Calculated properties

Zn5CdB2P2O14 (P1)
functional: PBEsol
mean atomic volume: 11.3 Å^3/atom

face-centered cubic V
functional: SCAN
near-Fermi-level density of states (DOS, window half-width ≈ 0.2 eV): 1.545 states/eV per atom
average electron speed at the Fermi level: 3.589 10⁵ m/s

Zr5Te4 (I4/m)
functional: CHGNet 0.3.0 (machine-learned potential)
mean atomic volume: 25.8 Å^3/atom
expt.: volume = 24.74 Å³/atom (293 K, diffraction)

Ca3Cu2O5 (Immm), (010)-plane biaxial strain: +0.5%
functional: r2SCAN
maximum distance from O to its first-shell neighbors: 1.951 angstrom
strain along the (010) plane normal: -0.292 %

Cu5Ir (P4/mmm)
functional: HLE17
calculated bandgap energy: 0.00 eV

argyrodite Li6PSe5Cl
functional: HSE06
mean atomic volume: 23.9 Å^3/atom

LuVPO (Pmma)
functional: HSE06
calculated bandgap energy: 1.20 eV

CH3N3O2Se (P-1), at 8 GPa
functional: r2SCAN+D3(BJ)
lowest zone-centre optic mode frequency (negative when imaginary): 60.31 1/cm

Rb3ClBr2 (P-3m1)
functional: SevenNet-l3i5 (machine-learned potential)
mean atomic volume: 41.3 Å^3/atom

RbHgTlCl6 (P312)
functional: BLYP
enthalpy of formation: -1.09 eV atom⁻¹

As8Te3 (R-3m)
functional: v2-sregTM
calculated bandgap energy: 0.00 eV

KCuC2 (P4/mmm)
functional: LDA
calculated min. direct gap: 1.893 eV

CdMg7S6Se2 (P3m1)
functional: MS0
CBM effective mass: 0.34 m_0

Mn3Co3Ni2 (Immm)
functional: PBEsol
DOS spin polarization near EF: 33.72 %
shear modulus (VRH average): 78.17 GPa
aggregate Young's modulus Y (VRH): 207.6 GPa
maximum local spin moment: 2.638 Bohr magnetons
Poisson's ratio (Hill): 0.328
longitudinal wave velocity of the polycrystalline aggregate: 5.907 km/s

Co4Ni3Ag (P-4m2)
functional: PBEsol
enthalpy of formation: 0.13 eV atom⁻¹

CuV2Se4 (C2/m)
functional: MACE-MPA-0 (machine-learned potential)
mean atomic volume: 18.7 Å^3/atom